Computed values

Rb2AsSnH (space group P21/m) / r2SCAN meta-GGA / bulk modulus: 19 GPa
HgZn4S3Se2 (space group Imm2) / r2SCAN meta-GGA / calculated band gap: 1.30 eV
NiCuIr4W2 (space group P4/nmm), (001) in-plane biaxial strain of +3% / PET-OMAD-S (machine-learned potential) / energy relative to the unstrained cell: 28.04 meV/atom / mean in-plane stress, positive in tension: 10.90 GPa
HgCd2Se2Te (space group Cm) / HSE06 hybrid DFT / energy of formation: -0.55 eV per atom
MoKCs2Cl6 (space group Fm-3m) / HSE06 hybrid DFT / net moment: 0.30 μB per atom
CeCu2Si2 (space group I4/mmm), at 4 GPa / GGA-PBEsol / density of states within about 0.2 eV of the Fermi level: 1.156 states/eV per atom
wurtzite-stannite Cu2MgSiS4, (001) in-plane biaxial strain of +1% / r2SCAN0 / calculated smallest direct gap: 4.018 eV [expt.: unstrained Cu2MgSiS4 (Pmn21): band gap 3.2 eV (powder, UV/Vis/NIR diffuse reflectance)]
Ta5Fe (space group P4/mmm) / DFT-LDA / net moment: 0.05 μB per atom
CoPSe (space group P21/c), +2.4% biaxial strain in the (100) plane / PET-OMat-S (machine-learned potential) / energy relative to the unstrained cell: 16.94 meV/atom / mean in-plane stress, positive in tension: 7.081 GPa
Cu5Co9 (space group Amm2), +3.6% (001) biaxial strain, out-of-plane dimension fixed / SevenNet-0 (machine-learned potential) / energy relative to the unstrained cell: 27.70 meV/atom / mean in-plane stress, positive in tension: 10.18 GPa
CH4N2O (space group Pnma), at a pressure of 6 GPa / rVV10 / volume: 6.6 Å³ per atom
CdTl2SiS4 (space group I-42m), at the lattice parameters of Tl2CdGeS4 / r2SCAN meta-GGA / elastic constant C13: 14.87 GPa / elastic constant C33: 95.35 GPa / elastic constant C44: 7.41 GPa / Poisson's ratio (Hill average): 0.331 / longitudinal speed of sound in a polycrystal: 2.894 km/s / transverse speed of sound in a polycrystal: 1.456 km/s
Sn2NbTe6 (space group C2/m) / HSE06+D3(BJ) / density of states within about 0.2 eV of the Fermi level: 0.248 states/eV per atom
Al6Cr6Mn (space group Immm), at the lattice parameters of MnCr6Ga6 / r2SCAN meta-GGA / calculated band gap: 0.00 eV
Si2H7NS (space group Cc), (001) in-plane biaxial strain of +0.75% / rVV10 / mean electron mass: 0.58 electron masses
Fe3Al (space group I4/mmm), spins ferromagnetic / LDA (VWN) / density of states within about 0.2 eV of the Fermi level: 1.099 states/eV per atom / spin polarisation near the Fermi level: -16.39 % / largest spin moment on one atom: 2.265 μB [expt.: Fe3Al (Fm-3m): ordered moment 2.18 μB (for Fe)]
HfAgBaNaS4 (space group I-4) / GGA-PBEsol / density: 4.802 g/cm³ / mean distance to the nearest neighbour: 2.554 Å / lattice constant a: 7.001 Å / lattice constant c: 8.113 Å / mean distance from the Hf site to its 4 nearest neighbours: 2.383 Å
Au2SiSe2S (space group Cmc21) / HSE06 hybrid DFT (remark: doubtful: it relaxed to a cell whose proportions differ from the given one's by over 8%) / energy of formation: -0.33 eV per atom
MoZn2O4 (space group C2/c) / r2SCAN meta-GGA / volume: 13.3 Å³ per atom
MoP (space group P63/mmc), +1% biaxial strain in the (0001) plane / DFT-LDA / density of states within about 0.2 eV of the Fermi level: 0.409 states/eV per atom / mean Fermi velocity: 6.083 10⁵ m/s / energy relative to the unstrained cell: 2.914 meV/atom / mean in-plane stress, positive in tension: 3.489 GPa
Al4CuNiRh2 (space group Amm2) / DFT-LDA / density of states within about 0.2 eV of the Fermi level: 0.383 states/eV per atom
C10H10AuN2Te8 (space group P-1) / rVV10 / energy of formation: 0.21 eV per atom
BaPdPb3 (space group I4mm) / BEEF-vdW / volume: 32.0 Å³ per atom
Mo2Ti (space group Fd-3m) / r2SCAN meta-GGA / density: 7.876 g/cm³ / mean distance to the nearest neighbour: 2.765 Å / lattice constant a: 7.395 Å / mean distance from the Ti site to its 16 nearest neighbours: 3.100 Å
SrSiO3 (space group Pm-3m), -1.5% biaxial strain in the (001) plane, other dimensions held / rigid-ion Morse (force field) / energy relative to the unstrained cell: 6.957 meV/atom / mean in-plane stress, positive in tension: -7.398 GPa
Sn3Si2 (space group Imma) / GGA-PBEsol / volume: 28.3 Å³ per atom
ZrPd2NiGe2 (space group P-4m2) / SevenNet-l3i5 (machine-learned potential) (remark: without LO-TO splitting) / top optical phonon: 235 cm⁻¹
AgInMnTe2 (space group I-4m2) / GAM / largest spin moment on one atom: 4.142 μB
hafnium zirconate (HfZrO4) (space group P-4m2), (001) in-plane biaxial strain of +1.2% / r2SCAN meta-GGA / volume: 11.3 Å³ per atom
Ni2TaZrGe4 (space group P4mm) / DFT-LDA (remark: doubtful: it includes the strain energy of another functional's geometry) / energy of formation: -0.51 eV per atom
CsIn3 (space group I-4m2), -1% uniaxial strain along [001] / DFT-LDA / density of states within about 0.4 eV of the Fermi level: 0.178 states/eV per atom
C18H12Br4 (space group P-1), at a pressure of 4 GPa / r2SCAN+D3(BJ) / lowest optical phonon at the zone centre (negative if imaginary): 47.68 cm⁻¹